Calculated properties

At the vdW-DF-cx level, SrCaHf2O6 (P4/mmm) shows a me* of 0.48 m_e.

According to DFT (PBEsol), Sr2H2ClBr (P4mm) (+4.5% shear deformation between [110] and [001]) has an average nearest-neighbor distance of 2.648 Å, a minimum first-shell distance around H of 2.439 Å and a d_max from H to its first coordination shell of 2.497 Å.

According to PW91, θ-Al2O3 (C2/m) (+1.6% biaxial strain in the (001) plane) has a me* of 0.37 m_e.

At the r2SCAN meta-GGA level, Zr3Ge3N8 (C2) shows a minimum first-shell distance around Zr of 2.019 Å and a d_max from Zr to its first coordination shell of 2.189 Å.

According to DFT (PBE), Ga2PAs (C2) (keeping the In2PAs lattice) (remark: without LO-TO splitting) has a highest Γ-point phonon frequency of 258 cm-1.

According to DFT (PBE), a two-dimensional crystal of As4P3I3 (remark: doubtful) has an electron affinity of 4.9 eV.

According to DFT-LDA, 4H-SiC (P63mc) (+2.4% shear strain between [11-20] and [1-100]) has a strain energy of 3.606 meV per atom and a shear stress τ of 4.725 GPa.

According to DFT (PBEsol), CoNi3Si4 (R3) (+1% axial strain in the [0001] direction) has a lattice constant a of 6.271 Å, a unit cell dimension c of 7.723 Å, a ρ_calc of 6.579 g/cm^3, an average nearest-neighbor distance of 2.332 Å, a minimum first-shell distance around Co of 2.316 Å and a d_max from Co to its first coordination shell of 2.404 Å.

At the r2SCAN+rVV10 level, CdI2-type VTe2 shows a theoretical electronic band gap of 0.0 eV.

At the TPSS level, Ti4Al2CP (P-3m1) (remark: doubtful: it includes the strain energy of another functional's geometry) shows a ΔHf of -0.7 eV/atom.

According to DFT (PBEsol), a sheet of WTeSe (+1.5% biaxial strain in its plane) has a lowest zone-center optical phonon frequency (negative if imaginary) of 78.66 cm-1.

According to DFT (PBEsol), hexagonal delafossite ScCuO2 (+2.4% biaxial strain parallel to (10-10)) has a theoretical electronic band gap of 2.2 eV. Measurements on unstrained ScCuO2 (phase not stated) find an optical gap of 3.3 eV.

At the HSE06@PBE level, WMoSe2Te2 (P3m1) (+0.75% biaxial strain parallel to (0001)) shows a theoretical smallest valence-to-conduction band gap at the same k-point of 0.917 eV.

At the DFT (PBEsol) level, Hf6NbC4N3 (R3m) shows an electronic density of states near the Fermi level (within about 0.4 eV) of 0.218 states/eV per atom.

At the GFN1-xTB (tight binding) level, C5Ge3Si2 (Cm) shows a K0 of 171 GPa.

At the r2SCAN meta-GGA level, SiGe (P3m1) (+1% axial strain in the [0001] direction) shows a strain energy of 1.246 meV per atom and a tension-positive uniaxial stress of 1.717 GPa.

According to MACE-MPA-0 (machine-learned potential), BiCu3S3 (R-3) has a lowest zone-center optical phonon frequency (negative if imaginary) of 23.93 cm-1.

According to r2SCAN meta-GGA, LaPdGa6 (P4/mmm) (-2.4% biaxial strain parallel to (110)) has an electronic density of states near the Fermi level (within about 0.2 eV) of 0.272 states/eV per atom.

According to mBJ, Bi2AlFeO6 (R3) (+1.5% axial strain in the [0001] direction) (remark: not the ground state) has a magnetic moment per atom of 0.5 μB per atom.

At the DFT (PBEsol) level, HgTe (Fm-3m) (keeping the SrTe lattice) shows an average nearest-neighbor distance of 3.300 Å and a ⟨dNN⟩ (Hg site, 6-fold coordination) of 3.300 Å.

According to GLLB-SC, Mg3Hg3S5Se (P3m1) has a me* of 0.14 m_e.

At the DFT (PBEsol) level, a two-dimensional crystal of In2SeS shows a me* of 0.21 m_e.

At the r2SCAN meta-GGA level, TiHf2NbO8 (Pmmm) (remark: doubtful: it includes the strain energy of another functional's geometry) shows a ΔHf of -3.4 eV/atom.

According to r2SCAN meta-GGA, PdPt5GeSi5 (Pm) has a mean atomic volume of 15 A^3/atom.

According to DFT (PBEsol), NbZrCN (R3m) has an electronic density of states near the Fermi level (within about 0.2 eV) of 0.337 states/eV per atom and an average vF of 6.548 10⁵ m/s.

According to DFT (PBEsol), Fe2CrO4 (Imma) has a ΔHf of -1.5 eV/atom.

At the DFT (PBE) level, TaVN2 (P4/mmm) shows a mean atomic volume of 10 A^3/atom.

According to DFT-LDA, Au2CuSn3 (Cm) (remark: doubtful) has an electronic density of states near the Fermi level (within about 0.4 eV) of 0.377 states/eV per atom.

At the DFT (PBEsol) level, a two-dimensional crystal of TaWS3Se (uniaxial ΔL/L0 = +1% along the in-plane direction orthogonal to a shortest lattice vector) shows an electronic density of states near the Fermi level (within about 0.2 eV) of 0.482 states/eV per atom, a strain energy of 1.011 meV per atom and a uniaxial stress as force per unit width (positive for tension) of 1.158 N/m.

At the r2SCAN meta-GGA level, Bi (Fm-3m) (remark: doubtful: it includes the strain energy of another functional's geometry) shows a ΔE relative to Pm-3m of 228.1 meV per atom.

According to PBE+D3(BJ), HAlO2 (Cmc21) has a ρ_calc of 3.126 g/cm^3, an average nearest-neighbor distance of 1.450 Å, a lattice constant a of 2.875 Å, a cell length b of 11.91 Å, a unit cell dimension c of 3.721 Å and a shortest Al nearest-neighbor distance of 1.888 Å. When it is measured, a = 2.876, b = 12.24, c = 3.709 Å (diffraction, on the paper's own axes). When HAlO2 (phase not stated) is measured, the density is 3.014 g/cm³.

According to DFT (PBE), SnCdTeSe (C2) has an average distance from the Cd site to its first coordination shell of 2.857 Å.